{"formula": "ZrNb3", "sg": "Cmmm, no. 65", "xc": "PBE", "volume [Å³/atom]": 19.2}
{"formula": "TaNbMo2Ni12", "sg": "Pmm2", "case": "-1.5% biaxial strain in the (001) plane", "xc": "MACE-MPA-0 (machine-learned potential)", "volume [Å³/atom]": 11.9}
{"formula": "Ag5In3Sb4", "sg": "Pmm2", "case": "+0.8% biaxial strain in the (001) plane", "xc": "PBEsol", "volume [Å³/atom]": 22.8}
{"formula": "Tl4GeSnF12", "sg": "P-3m1, no. 164", "xc": "MACE-MPA-0 (machine-learned potential)", "volume [Å³/atom]": 17.8}
{"formula": "Zn3SeTe2", "sg": "I-4m2, no. 119", "case": "ordered Imm2 structure", "xc": "PBEsol", "volume [Å³/atom]": 25.9}
{"formula": "MoSeTe", "sg": "P-6m2, no. 187", "case": "(0001)-plane biaxial strain: -1.5%", "xc": "PBE+D3(BJ)", "volume [Å³/atom]": 21.3}
{"formula": "Fe3Co4", "sg": "R-3m, no. 166", "case": "under uniaxial strain of +2.4% in the [11-20] direction", "xc": "MEAM (force field)", "volume [Å³/atom]": 11.5}
{"formula": "layered perovskite K2NiF4", "xc": "LDA", "volume [Å³/atom]": 13.7, "experiment": "volume 14.99 Å³/atom (diffraction)"}
{"formula": "CaZrO3", "sg": "P3m1, no. 156", "case": "(0001)-plane biaxial strain: -1%", "xc": "rigid-ion Morse (force field)", "volume [Å³/atom]": 12.8, "experiment": "unstrained CaZrO3 (Pm-3m): volume 12.99 Å³/atom (diffraction)"}
{"formula": "Cs2Se", "sg": "P63/mmc", "case": "at 0.5 GPa", "xc": "PBE", "volume [Å³/atom]": 42.0}
{"formula": "Pd2Si", "sg": "P63/mmc, no. 194", "case": "under 10 GPa pressure", "xc": "MACE-MPA-0 (machine-learned potential)", "volume [Å³/atom]": 13.7, "experiment": "Pd2Si (P-62m) at ambient pressure: volume 13.94 Å³/atom (diffraction)"}
{"formula": "CaB6", "sg": "Pm-3m, no. 221", "case": "under uniaxial strain of -2.25% in the [001] direction", "xc": "LDA", "volume [Å³/atom]": 9.6, "experiment": "unstrained CaB6 (Pm-3m): volume 10.21 Å³/atom (diffraction)"}
{"formula": "hexagonal La2O3", "case": "under uniaxial strain of +0.75% in the [1-100] direction", "xc": "PBEsol", "volume [Å³/atom]": 16.0, "experiment": "unstrained La2O3 (Ia-3): volume 18.62 Å³/atom (diffraction)"}
{"formula": "InGa3TeSe3", "sg": "P3m1, no. 156", "case": "(0001)-plane biaxial strain: -1.6%", "xc": "PBE+D3(BJ)", "volume [Å³/atom]": 26.5}
{"formula": "PtCu3Sn4", "sg": "P2/m", "xc": "LDA", "volume [Å³/atom]": 18.5}
{"formula": "Al3GaO6", "sg": "R3", "xc": "MACE-MPA-0+D3(BJ) (machine-learned potential)", "volume [Å³/atom]": 8.9}
{"formula": "Si2CGe", "sg": "Pmn21, no. 31", "case": "(001)-plane biaxial strain: -0.75%", "xc": "PET-MAD-S 1.6 (machine-learned potential)", "volume [Å³/atom]": 14.6}
{"formula": "Ru2GeSi", "sg": "P21, no. 4", "case": "under 3 GPa pressure", "xc": "PET-OMAD-S (machine-learned potential)", "volume [Å³/atom]": 13.3}
{"formula": "MgZn2O3", "sg": "Cm, no. 8", "case": "(100)-plane biaxial strain: +2.4%", "xc": "r2SCAN", "volume [Å³/atom]": 12.1}
{"formula": "CoSb3", "sg": "Im-3", "xc": "PBE", "volume [Å³/atom]": 23.6, "experiment": "volume 23.05 Å³/atom (diffraction)"}
{"formula": "BaCaF4", "sg": "R-3m, no. 166", "xc": "MACE-MPA-0 (machine-learned potential)", "volume [Å³/atom]": 17.4}
{"formula": "h-MgO", "sg": "P63/mmc", "xc": "rSCAN", "volume [Å³/atom]": 10.9, "experiment": "MgO (Fm-3m): volume 9.34 Å³/atom (296 K, diffraction)"}
{"formula": "Pt3Au5", "sg": "P4mm, no. 99", "xc": "EAM (force field)", "volume [Å³/atom]": 16.3}
{"formula": "Sn2GePb", "sg": "P3m1, no. 156", "case": "under uniaxial strain of -3% in the [0001] direction", "xc": "PBEsol", "volume [Å³/atom]": 32.4}
{"formula": "La2Ti2O5Se", "sg": "P4/mmm, no. 123", "xc": "PBEsol", "volume [Å³/atom]": 14.1}
{"formula": "L12 NbZn3", "xc": "PBEsol", "volume [Å³/atom]": 14.6, "experiment": "volume 15.22 Å³/atom (diffraction)"}
{"formula": "Co5Pd", "sg": "R32, no. 155", "xc": "PBEsol", "volume [Å³/atom]": 11.1}
{"formula": "Rh2S3", "sg": "R-3c", "case": "at 1.5 GPa", "xc": "r2SCAN", "volume [Å³/atom]": 16.3, "experiment": "Rh2S3 (Pbcn) at ambient pressure: volume 15.54 Å³/atom (diffraction)"}
{"formula": "cubic LaH3", "case": "under uniaxial strain of -0.5% in the [110] direction", "xc": "revPBE", "volume [Å³/atom]": 11.0}
{"formula": "Ti3N2O3", "sg": "Cmc21, no. 36", "case": "(001)-plane biaxial strain: +1.6%", "xc": "PET-OMat-S (machine-learned potential)", "volume [Å³/atom]": 12.0}
{"formula": "OsIrS4", "sg": "P2/m", "xc": "rVV10", "volume [Å³/atom]": 18.3}
{"formula": "Ta3NbNi8", "sg": "P3m1", "xc": "r2SCAN", "volume [Å³/atom]": 12.6}